DFT results

We ran DFT-PBEsol on ZnAl2Te4 [P-42m, #111] and found that its volume is 29.8 Å³ per atom.

We ran PET-MAD-S 1.6 (machine-learned potential) on SrAu2Al [R-3m] and found that its volume is 23.6 Å³ per atom.

We ran DFT-PBEsol on CsRbAuF6 [Cm, #8] and found that its volume is 18.1 Å³ per atom.

We ran DFT (LDA) on Ga3PAsSb [Imm2, #44] and found that its volume is 23.2 Å³ per atom.

When HgGaSe [P-6m2] is calculated with DFT (LDA), the volume is 24.4 Å³ per atom.

When Rb2HgBi [Cmcm, #63] is calculated with DFT-PBEsol, the volume is 40.5 Å³ per atom.

We ran SevenNet-0+D3(BJ) (machine-learned potential) on ScNbO4 [P21/c, #14] and found that its volume is 12.1 Å³ per atom.

When CrB-type NbB [Cmcm] (+3% biaxial strain in the (010) plane) is calculated with PET-OMat-S (machine-learned potential), the volume is 12.1 Å³ per atom. As measured, unstrained NbB (Cmcm) has a volume of 11.39 Å³/atom (diffraction).